Computed values

Q: What does r²SCAN give for YCu4Si2 in Cmmm?
A: The crystal density is 6.55 g/cc, the energy above the convex hull of competing phases is 35 meV per atom, the cohesive energy (E_coh) is 4.56 eV/atom and the N(E_F) is 0.27 per eV per atom.

Task: estimate the r²SCAN result for the (1 1 1) Co2RuGa surface in Fm-3m.
Answer: vacuum work function 4.63 eV

In the lab, Sn4As3 (R-3m) shows a volume of 24.76 Å³/atom (diffraction).
Task: estimate the r²SCAN result for Sn4As3 in R-3m.
Answer: volume 25.4 Å3/atom

Q: What does Meep, on r²SCAN with the gap of HSE06 give for Ba2Pb3O8 in C2/m?
A: The WGP ER (λ = 193 nm) is 15.7 dB and the wire-grid transmittance T at λ = 193 nm is 43 %.

Q: What does r²SCAN give for Cs2K2OI2 in I4/mmm?
A: The ΔE_f is -1.54 eV/atom.

Task: estimate the HSE06 result for MgTe3O8 in C2/c.
Answer: volume 12.5 Å3/atom

Q: What does r²SCAN+U with independent particles and r²SCAN+U's gap, where absorption reaches 1 per μm give for Fe2O(BO3) in P21/c?
A: The photon energy at which the absorption coefficient reaches 1 μm⁻¹ is 0.96 eV.

Task: estimate the r²SCAN result for AgInTeS in I212121.
Answer: crystal density 5.48 g/cc, energy above the convex hull of competing phases 31 meV per atom and cohesive energy (E_coh) 3.07 eV/atom

Task: estimate the r²SCAN result for Ca4SeS3 in Pm-3m.
Answer: largest eigenvalue of κ_lat (r2SCAN, phonon BTE, T = 300 K) 14.45 W/m-K

When BiRhO3 (Pnma) is measured, the band gap is 1.3 eV (powder, diffuse reflectance).
Task: estimate the r²SCAN+rVV10 result for BiRhO3 in Pnma.
Answer: calculated electronic band gap 0.65 eV

Q: What does r²SCAN give for calcium metaplumbate (CaPbO3) in Pnma?
A: The volume is 13.7 Å3/atom.

Q: What does r²SCAN give for KNd2NbO6 in P21/c (remark: 4f moments left out)?
A: The magnetization M is 0.00 μB/atom.

Q: What does r²SCAN give for the (0001) surface of Dy2Hg3 in R-3m?
A: The vacuum work function is 4.36 eV.

Task: estimate the r²SCAN result for Zn2SnSe4 in I-42m.
Answer: crystal density 5.19 g/cc, energy above the convex hull of competing phases 19 meV per atom and cohesive energy (E_coh) 2.97 eV/atom

Q: What does r²SCAN+rVV10 give for the (1 0 0) RhPt3Bi8 surface in P2/m?
A: The E_surf is 0.94 J/m^2.

Q: What does r²SCAN give for Zr4AlN2 in Cmcm?
A: The ΔE_f is -1.29 eV/atom.

Q: What does r²SCAN give for Ca2BN in C2/m?
A: The calculated electronic band gap is 0.00 eV.

In the lab, MoB (I41/amd) shows a band gap of 0 eV (α, metallic, no gap).
Task: estimate the PBEsol result for tetragonal molybdenum monoboride.
Answer: calculated electronic band gap 0.00 eV

Task: estimate the r²SCAN+rVV10, without spin-orbit coupling, over all directions result for YMo2SbO9 in C2/c.
Answer: conduction-band effective mass 2.60 m_0

Task: estimate the r²SCAN+rVV10 result for Er4Sb3 in I-43d.
Answer: r2SCAN full-QHA average linear CTE at 300 K 12.6 10⁻⁶/K, fraction of the positive contribution to thermal expansion canceled by modes with negative Grüneisen parameters at 300 K (dispersion-corrected r2SCAN) 0.00 % and thermal pressure coefficient in the high-temperature limit from dispersion-corrected r2SCAN 2.68 MPa/K

Q: What does time-dependent r²SCAN give for MgCr4S8 in F-43m?
A: The main peak position of the TDDFT energy-loss function is 21.5 eV.

Q: What does r²SCAN+rVV10 give for double perovskite Sr2LuBiO6?
A: The crystal density is 7.57 g/cc, the energy above the convex hull of competing phases is -60 meV per atom and the cohesive energy (E_coh) is 5.56 eV/atom.

Task: estimate the r²SCAN result for RuIr2 in P-3m1.
Answer: ΔE_f -0.02 eV/atom

Task: estimate the r²SCAN result for NpPd8 in I4/mmm (remark: the magnetic order is undecided).
Answer: magnetization M 0.00 μB/atom

Q: What does an optimally tuned hybrid (PBE-based) give for AgCdAlTe3 in Cm?
A: The SR exact-exchange weight from optimal tuning is 33.4 % and the ⟨r²⟩ − ⟨r⟩² of the Wannier function used for tuning is 3.16 Å².

Task: estimate the r²SCAN+U result for Cu3Ti4O12 in Immm.
Answer: ΔE_f -2.26 eV/atom

Task: estimate the PBEsol, with HSE06's band energies result for Li2SrSnTe4 in I-42m.
Answer: weighted electron mobility μ(m*_DOS/m_e)^(3/2) 20 cm2/V·s and c-axis electron mobility (tetragonal, trigonal or hexagonal) 110 cm2/V·s

Q: What does r²SCAN+rVV10 give for Hg4TeS3 in Pmn21?
A: The ΔE_f is -0.18 eV/atom.

Task: estimate the r²SCAN+U result for CoFe3(PO4)4 in Pm.
Answer: volume 11.4 Å3/atom

Q: What does r²SCAN+rVV10 give for CdSbP in C2?
A: The largest eigenvalue of κ_lat (r2SCAN, phonon BTE, T = 300 K) is 3.30 W/m-K and the fraction of lattice thermal conductivity κ_L retained in 50 nm grains at 300 K in r2SCAN with van der Waals interactions is 50 %.

Task: estimate the HSE06 result for potassium hexafluorogallate (K3GaF6) in Fm-3m.
Answer: calculated smallest direct gap 8.30 eV and calculated E_g^SOC 8.29 eV

Q: What does r²SCAN give for CaGaP in Cmcm?
A: The shear modulus μ is 50 GPa and the elastic modulus is 118 GPa.